[TPSS] V5Fe (space group Cmmm): density of states within about 0.2 eV of the Fermi level = 0.962 states/eV per atom
[LAK] RbCsTl2BrCl3 (space group Pm): calculated band gap = 3.64 eV
[DFT-PBEsol] Zn4SSe3 (space group Cm): energy of formation = -0.70 eV/atom
[DFT (r2SCAN)] C15b MgLaNi4: energy of formation = -0.24 eV/atom
[MS0] MgCdSeTe (space group R3m), at p = 1 GPa: volume = 30.0 Å³/atom
[DFT (r2SCAN)] CdBiO2I (space group I4mm): energy of formation = -1.18 eV/atom
[r2SCAN+D3(BJ)+SOC] NbTiN2 (space group Pmc21), lattice fixed to that of NbMoN2: density of states within about 0.2 eV of the Fermi level = 0.596 states/eV per atom
[MACE-MPA-0 (machine-learned potential)] CsB3S5 (space group P1): energy of formation = -0.66 eV/atom
[DFT (LDA)] HgRh2NiC (space group P4/mmm): density of states within about 0.2 eV of the Fermi level = 0.315 states/eV per atom
[DFT-PBEsol] Ag2SiS3 (space group Cc), -3% strain applied along the [010] axis: energy relative to the unstrained cell = 3.726 meV/atom, uniaxial stress, positive in tension = -1.859 GPa
[DFT (r2SCAN)] ordered Nb0.75Ta0.25Mo (space group P4/mmm): resistivity from phonons at 300 K (in the basal plane) = 4.649 μΩ cm, resistivity from phonons at 300 K (along c) = 5.442 μΩ cm, electron-phonon coupling constant λ = 0.285, electrons' mean free path at 300 K = 14.95 nm
[hybrid DFT (HSE06)] Pb2MgSnSe4 (space group P2/m), +1.5% strain applied along the [010] axis: calculated smallest direct gap = 0.229 eV
[DFT (LDA)] TaZr2S5Se (space group P3m1): volume = 20.3 Å³/atom
[PET-OMAD-S (machine-learned potential)] SnO2 (space group Fddd): volume = 13.7 Å³/atom; vs experiment: SnO2 (P42/mnm): volume = 11.92 Å³/atom (diffraction)
[G0W0+BSE] K2CdZrO4 (space group I-4), lattice fixed to that of K2CdTiO4: binding energy of the lowest direct exciton = 0.788 eV, energy of the lowest bright exciton = 4.717 eV, refractive index at 589 nm with excitons = 1.851
[DFT (r2SCAN)] Rb2HOBr (space group P21/m), +0.5% strain applied along the [001] axis: lattice constant a = 6.960 Å, lattice constant b = 4.463 Å, lattice constant c = 8.971 Å, density = 3.363 g/cm³, mean distance to the nearest neighbour = 2.141 Å, shortest distance from Br to its first shell of neighbours = 3.178 Å; vs experiment: Rb2HOBr (P21/m): a = 6.918, b = 4.483, c = 8.85 Å (single crystal, single-crystal X-ray diffraction, on the paper's own axes)
[optB86b-vdW] Ga3AlNAs3 (space group Pm), +1% biaxial strain in the (001) plane: volume = 19.8 Å³/atom
[PET-OMat-S (machine-learned potential)] Rh3AsP (space group I212121): lowest optical phonon at the zone centre (negative if imaginary) = -55.49 cm⁻¹
[hybrid DFT (HSE06)] BaScNi2Si2 (space group P4mm): density of states within about 0.2 eV of the Fermi level = 0.518 states/eV per atom, shear modulus (Hill average) = 23.02 GPa, Young's modulus (Hill average) = 58.44 GPa, elastic constant C11 = 121.2 GPa, elastic constant C12 = 17.08 GPa, elastic constant C13 = 38.53 GPa
[hybrid DFT (HSE06)] hexagonal Mn3Ge (space group P63/mmc): net moment = 3.17 μB/atom; vs experiment: Mn3Ge (D0_22, I4/mmm): saturation moment per atom = 0.23 μB (298 K, composition Mn3.4Ge)
[DFT-PBEsol] alpha-quartz SiO2 (space group P3221), under biaxial strain of +2% in the (0001) plane, other dimensions fixed: energy relative to the unstrained cell = 2.427 meV/atom, mean in-plane stress, positive in tension = 1.464 GPa
[DFT-PBEsol] AgCd2AlTe4 (space group I-42m), at p = 6 GPa: volume = 28.8 Å³/atom
[rSCAN] MgTaRu2 (space group Fm-3m): density of states within about 0.2 eV of the Fermi level = 0.714 states/eV per atom, mean Fermi velocity = 4.252 10⁵ m/s
[DFT (LDA)] LaAl2Si2 (space group P-3m1): energy of formation = -0.43 eV/atom